First-principles data

GaAl2N3 (P-3m1) (+3.6% shear strain between [0001] and [1-100]) was studied in HSE06 hybrid DFT, where its calculated smallest direct gap equals 5.308 eV. In experiments on GaAl2N3 (alloy, P63mc), the band gap is 4.87 eV (film, optical transmittance and reflectance).

AlAs (aluminum arsenide) (P42/mnm) (-2.4% uniaxial strain along [110]) was studied in PBEsol+D3(BJ), where its calculated smallest direct gap equals 1.268 eV. As measured, unstrained AlAs (phase not stated) has a smallest direct gap of 3.05 eV (4 K).

Within r2SCAN meta-GGA, Zn2SnSiO6 (R3) (+3.6% biaxial strain in the (11-20) plane) is found to have a calculated smallest direct gap of 2.280 eV.

Sr3SeTe2 (Immm) was studied in BLYP, where its calculated smallest direct gap equals 2.417 eV.

B3 aluminum phosphide (+1% biaxial strain in the (110) plane) was studied in HSE06 hybrid DFT, where its calculated smallest direct gap equals 4.033 eV. As measured, unstrained AlP (F-43m) has a smallest direct gap of 3.62 eV (experimental value from Madelung's handbook).

Within TASK, PbLi2GeS3Se (Cm) (+2% biaxial strain in the (010) plane, other dimensions held) is found to have a calculated smallest direct gap of 3.201 eV.

half-Heusler PtHfGe (at 5 GPa) was studied in SCAN, where its calculated smallest direct gap equals 1.807 eV.

Ta2Ba2O7 (Imma) was studied in evGW0@r2SCAN, where its calculated smallest direct gap equals 5.157 eV.

Within CAM-B3LYP, Pb2LaTaO6 (R-3) is found to have a calculated smallest direct gap of 6.938 eV, a shear modulus (Hill average) of 39.58 GPa, a Young's modulus (Hill average) of 103.9 GPa, an elastic constant C11 of 146.4 GPa, an elastic constant C12 of 85.57 GPa and an elastic constant C13 of 55.43 GPa.

Al2GaIn2As5 (I-4m2) was studied in HSE06 hybrid DFT, where its calculated smallest direct gap equals 1.361 eV.

Within AM05, RuGa2 (Fddd) (at 6 GPa) (remark: doubtful: the gap is so narrow that the bands may be crossed or inverted) is found to have a calculated smallest direct gap of 1.005 eV.

Al5GaSb6 (C222) was studied in DFT-LDA, where its calculated smallest direct gap equals 0.834 eV.

InGaAl2P4 (Amm2) was studied in TASK, where its calculated smallest direct gap equals 2.290 eV.

CaPb2Br5Cl (Cm) was studied in HSE06 hybrid DFT, where its calculated smallest direct gap equals 4.359 eV.

Sn3CdPb2Se6 (C2/m) was studied in HSE06 hybrid DFT, where its calculated smallest direct gap equals 0.784 eV.

Within optB88-vdW, Al5GaN6 (P3m1) (-1% uniaxial strain along [0001]) is found to have a calculated smallest direct gap of 3.607 eV.

Cd2Zn3O5 (R3m) (on the lattice of Mg2Zn3O5) was studied in PBE0, where its calculated smallest direct gap equals 2.181 eV. Experiment gives Cd0.4Zn0.6O (alloy, wurtzite, P63mc) an optical gap of 2.95 eV (direct, electrodeposited polycrystalline film, optical transmission).

Within r2SCAN meta-GGA, IrLiSe2 (P-3m1) is found to have a calculated smallest direct gap of 1.166 eV.

Within r2SCAN meta-GGA, CaPbF6 (calcium hexafluoroplumbate) (Fm-3m) (at 6 GPa) is found to have a calculated smallest direct gap of 5.044 eV.

Within r2SCAN meta-GGA, SrAl2O4 (strontium aluminate) (C2) (+1.5% biaxial strain in the (010) plane) is found to have a calculated smallest direct gap of 4.928 eV. When unstrained SrAl2O4 (P21) is measured, the band gap is 6.5 eV.

Within HSE06 hybrid DFT, TlScS2 (P63/mmc) is found to have a calculated smallest direct gap of 2.698 eV.

Zn7Se4S2Te (Cm) was studied in r2SCAN meta-GGA, where its calculated smallest direct gap equals 1.451 eV.

Within HSE06 hybrid DFT, Sn2Ba3O7 (Cmmm) is found to have a calculated smallest direct gap of 3.577 eV.

GaBP2 (P3m1) (+2% uniaxial strain along [1-100], other dimensions held) was studied in M06-SX, where its calculated smallest direct gap equals 1.694 eV.

Within HISS, Sn2Cd2P3Sb (C2) (+1.5% biaxial strain in the (010) plane) is found to have a calculated smallest direct gap of 1.108 eV, an energy relative to the unstrained cell of 3.343 meV/atom and a mean in-plane stress, positive in tension of 1.296 GPa.

wolframite-type indium niobate (at 2 GPa) was studied in HSE06 hybrid DFT, where its calculated smallest direct gap equals 5.063 eV.

Within SCAN+rVV10, GaCo2LiSe4 (I-42m) is found to have a calculated smallest direct gap of 1.704 eV.

Within LC-ωPBE, PbSiO3 (lead metasilicate) (Pm-3m) (-3% biaxial strain in the (001) plane) is found to have a calculated smallest direct gap of 8.353 eV.

Within HSE06 hybrid DFT, Al4InBAs6 (P3m1) is found to have a calculated smallest direct gap of 0.234 eV.

Within LAK, BaSeO3 (P21/m) is found to have a calculated smallest direct gap of 4.407 eV.

Within HSE06 hybrid DFT, SrBaF2Br2 (P4mm) is found to have a calculated smallest direct gap of 6.134 eV.

Within HSE06 hybrid DFT, GaInB2N4 (I-42m) (+1.6% biaxial strain in the (110) plane, other dimensions held) is found to have a calculated smallest direct gap of 2.991 eV.